Task: estimate the v2-sregTM result for Mo4S2Se5Te [P3m1].
Answer: computed band gap 0.00 eV

Q: What does HSE12s give for orthorhombic AuPt3 [Pmmm]?
A: The computed band gap is 0.00 eV.

Q: What does HSE06+D3 give for rhombohedral InS (indium monosulfide) [R-3m] (+1.5% shear deformation between [11-20] and [0001])?
A: The computed band gap is 1.74 eV.
When unstrained InS (β, orthorhombic, Pnnm) is measured, the band gap is 2.07 eV (indirect).

Task: estimate the hybrid DFT (HSE06) result for monoclinic CuCdAlS3 [Cm].
Answer: computed band gap 1.93 eV

Task: estimate the GFN1-xTB (tight binding) result for cubic WSe3 (tungsten triselenide) [Im-3] (under biaxial strain of -1% in the (001) plane).
Answer: computed band gap 0.00 eV

Task: estimate the HSE06+D3 result for trigonal HfPtSSe3 [P3m1] (under biaxial strain of +1.5% in the (0001) plane).
Answer: computed band gap 0.87 eV

Q: What does DFT-LDA give for chalcopyrite CuBSe2 [I-42d]?
A: The computed band gap is 1.33 eV.

Task: estimate the hybrid DFT (HSE06) result for cubic ScZrRuFe [F-43m] (under biaxial strain of -1.5% in the (001) plane).
Answer: computed band gap 0.00 eV

Q: What does DFT (r2SCAN) give for cubic La3AlO [Pm-3m] (+1.12% shear deformation between [110] and [001])?
A: The computed band gap is 0.00 eV.

Task: estimate the PBEsol+D3 result for MgZnO2 [R3m] (-1.5% biaxial strain in the (0001) plane).
Answer: computed band gap 1.59 eV
Experimentally, MgZnO2 (alloy, P63mc) has a band gap of 4.5 eV (film).

Task: estimate the CAM-B3LYP result for tetragonal ordered HgS0.5Se0.5 [P-4m2].
Answer: computed band gap 2.37 eV

Task: estimate the M06-SX result for trigonal Na2HfAs2 [P-3m1] (lattice parameters set to Na2ThAs2 values).
Answer: computed band gap 0.82 eV

Q: What does HSEsol give for rhombohedral Ca2AsI [R-3m] (lattice parameters set to Ca2PI values)?
A: The computed band gap is 1.90 eV.

Q: What does hybrid DFT (HSE06) give for monoclinic SrPbSe2 [C2/m] (lattice parameters set to SrSnSe2 values)?
A: The computed band gap is 1.31 eV.

Q: What does N12 give for tetragonal Na2CaSiSe4 [I-42m]?
A: The computed band gap is 2.04 eV.

Q: What does mTASK give for α-GeTe [R3m] (+0.75% shear strain between [0001] and [1-100])?
A: The computed band gap is 0.69 eV.
Experimentally, unstrained GeTe (distorted rock salt, R3m) has a band gap of 0.6 eV.

Q: What does rev-vdW-DF2 give for Ti2RuZn [P4/mmm] (+2% uniaxial strain along [001], other dimensions held)?
A: The computed band gap is 0.00 eV.

Q: What does DFT (r2SCAN) give for orthorhombic Mn2Fe4AlSn5 [Immm]?
A: The computed band gap is 0.00 eV.

Q: What does DFT (PBEsol) give for orthorhombic PbCdTe2 [Pmc2_1]?
A: The computed band gap is 0.63 eV.

Task: estimate the DD-RSH-CAM+SOC result for MgZn2SSe2 [Immm].
Answer: computed band gap 1.15 eV

Task: estimate the GLLB-SC result for tetragonal ordered Ge0.5Si0.5C [P-4m2] (at a pressure of 8 GPa).
Answer: computed band gap 2.54 eV

Task: estimate the AM05 result for orthorhombic Li2GeSe2Te [Imm2].
Answer: computed band gap 1.01 eV

Task: estimate the HSE03 result for hexagonal Y3CdAl3Ge2 [P-62m].
Answer: computed band gap 0.00 eV

Task: estimate the rev-vdW-DF2 result for tetragonal TaNb2Mo5 [I4/mmm] ((001)-plane biaxial strain: -1.5%, cell clamped out of plane).
Answer: computed band gap 0.00 eV

Q: What does rMS-RPBEl give for orthorhombic Y2MnV3Al4C2 [Fmmm] (remark: not the ground state)?
A: The computed band gap is 0.00 eV.

Q: What does HSEsol give for rhombohedral In3Al2P2Sb3 [R3m] (+3% axial strain along [1-100] at fixed cross-section)?
A: The computed band gap is 0.00 eV.

Q: What does hybrid DFT (HSE06) give for orthorhombic ordered InTe0.5S0.5 [Pmn2_1]?
A: The computed band gap is 1.82 eV.

Q: What does hybrid DFT (HSE06) give for stannite copper zinc germanium selenide [I-42m] (under biaxial strain of +2% in the (001) plane)?
A: The computed band gap is 0.81 eV.
Experiment gives unstrained Cu2ZnGeSe4 (tetragonal) a band gap of 1.63 eV.

Q: What does B3LYP give for tetragonal Si3Ge2Sn [I-4m2] ([001] axis strained uniaxially by +2.4%)?
A: The computed band gap is 1.34 eV.

Task: estimate the hybrid DFT (HSE06) result for SrLa2S2F4 [I4/mmm] (-0.5% biaxial strain in the (001) plane).
Answer: computed band gap 2.68 eV

Task: estimate the DFT (r2SCAN) result for triclinic ZnSc2SSe3 [P1].
Answer: computed band gap 2.19 eV

Q: What does DFT (PBEsol) give for orthorhombic BaPtO3 (barium platinate) [Cmcm]?
A: The computed band gap is 0.62 eV.